Computed values

| Formula | Space group | System | expt. | Functional | Remark | Volume [Å³/atom] |
|---|---|---|---|---|---|---|
| tantalum monoarsenide (TaAs) | I4$_1$md, No. 109 | - | - | DFT-r2SCAN | - | 17 |
| BaCoRhAsP | C222, No. 21 | (2,2) superlattice | - | DFT-r2SCAN | - | 20 |
| 6R-tantalum disulphide | R3m, No. 160 | - | TaS2 (Fmm2): volume = 35.06 Å³/atom (diffraction) | rVV10 | - | 20 |
| Ag$_2$CuNiIn$_4$ | P-6m2, No. 187 | (2,2) superlattice | - | WC | - | 18 |
| MnPdAl2 | P4/mmm | - | - | MACE-MPA-0 (machine-learned potential) | doubtful: it relaxed to a cell whose proportions differ from the given one's by over 8% | 14 |
| CsAuS$_2$ | P4/mbm, No. 127 | - | - | DFT-HSE06 | - | 30 |
| Y$_{10}$BC | P2/m, No. 10 | (1,1) superlattice | - | DFT-r2SCAN | - | 29 |
| BaCaHg2Ge2 | P-3m1 | 1 + 1 superlattice | - | DFT-PBEsol | - | 26 |